Computed values

r²SCAN gives Co2O3 in Pbcn, no. 60 a G of 179 GPa and a Young's modulus of 444 GPa.

r2SCAN+rVV10 gives Ru2TaIn in Fm-3m, no. 225 a G of 128 GPa and a Young's modulus of 327 GPa.

r2SCAN+U predicts that pyroxmangite (MnSiO3) in P-1, no. 2 has a G of 47 GPa and a Young's modulus of 122 GPa.

r²SCAN gives CdSiSe2S in C2221 a G of 15 GPa and a Young's modulus of 38 GPa.

r2SCAN+rVV10 predicts that Sn3As2Te in P-3m1, no. 164 has a G of 23 GPa and a Young's modulus of 62 GPa.

r2SCAN+D4 gives 2H-MoS2 in P63/mmc a G of 32 GPa and a Young's modulus of 79 GPa. When it is measured, the Young's modulus is 330 GPa (suspended thin sheets, average).

r2SCAN+U gives CuCoO2 in P42/mmc, no. 131 a G of 28 GPa and a Young's modulus of 78 GPa.

GGA-PBEsol predicts that fluorite-type CuAl2 in Fm-3m, no. 225 has a G of 60 GPa and a Young's modulus of 152 GPa. When CuAl2 (I4/mcm) is measured, the shear modulus is 41.4 GPa (4.2 K, ultrasonic pulse-echo) and the Young's modulus is 110 GPa.

r²SCAN gives Ba4Ca2LaAgHf8O24 in Pm, no. 6 a G of 89 GPa and a Young's modulus of 225 GPa.

r²SCAN predicts that WC-type NbN in P-6m2 has a G of 225 GPa and a Young's modulus of 551 GPa. As measured, NbN (hexagonal epsilon, P63/mmc) has a shear modulus of 201 GPa (ceramic, 300 K, ultrasonic measurements). As measured, NbN (ε, hexagonal, P63/mmc) has a Young's modulus of 480 GPa.

r²SCAN predicts that DyBO3 in R-3c, no. 167 has a G of 61 GPa and a Young's modulus of 161 GPa.

GGA-PBEsol gives La2SiO5 in P21/c, no. 14 a G of 44 GPa and a Young's modulus of 115 GPa.

r²SCAN gives PtS in P6222, no. 180 a G of 46 GPa and a Young's modulus of 125 GPa.

r2SCAN+U gives FeTi6SbO16 in Pmmm, no. 47 a G of 116 GPa and a Young's modulus of 298 GPa.

r²SCAN predicts that Sr2LuS3 in P-3m1, no. 164 has a G of 45 GPa and a Young's modulus of 111 GPa.

r2SCAN+rVV10 gives EuGe2-type BaSi2 a G of 43 GPa and a Young's modulus of 104 GPa.

r2SCAN+rVV10 gives Cd3ZnS4 in Pmn21, no. 31 a G of 19 GPa and a Young's modulus of 53 GPa.

GGA-PBEsol gives LiRuP in P4/nmm, no. 129 a G of 47 GPa and a Young's modulus of 120 GPa.

r²SCAN predicts that BaGe2Sb2 in P42mc, no. 105 has a G of 24 GPa and a Young's modulus of 60 GPa.

r2SCAN+rVV10 predicts that Ca3MgTe4 in Pm-3m, no. 221 has a G of 28 GPa and a Young's modulus of 69 GPa.

r²SCAN gives Li2La2Y4Ga in I4/mmm, no. 139 a G of 23 GPa and a Young's modulus of 56 GPa.

r²SCAN predicts that K3AgO in Pm-3m, no. 221 has a G of 12 GPa and a Young's modulus of 30 GPa.

r2SCAN+U gives Cu2Ta4O11 in C2/c, no. 15 a G of 48.4 GPa and a Young's modulus of 134 GPa.

r2SCAN+rVV10 predicts that K2In2BiSb in Cm, no. 8 has a G of 14 GPa and a Young's modulus of 36 GPa.

r²SCAN gives HfZrSi in Fmmm, no. 69 a G of 102 GPa and a Young's modulus of 247 GPa.

r²SCAN predicts that CaV2O6 in C2/m, no. 12 has a G of 29 GPa and a Young's modulus of 68 GPa.

r2SCAN+rVV10 gives CdIn3AsSe4 in P3m1, no. 156 a G of 16 GPa and a Young's modulus of 42 GPa.

r2SCAN+rVV10 predicts that AgGaSi2P4 in I-42m, no. 121 has a G of 50 GPa and a Young's modulus of 127 GPa.

r²SCAN gives Bi7Pt10O24 in P1, no. 1 a G of 47 GPa and a Young's modulus of 125 GPa.

r2SCAN+rVV10 gives HgCd3Se4 in I-42m, no. 121 a G of 14 GPa and a Young's modulus of 39 GPa.

r²SCAN predicts that K3Sb7O9S3 in P63, no. 173 has a G of 14 GPa and a Young's modulus of 35 GPa.

r²SCAN gives Na5C4S2 in Cmcm, no. 63 (no spin) a G of 36.7 GPa and a Young's modulus of 91.9 GPa.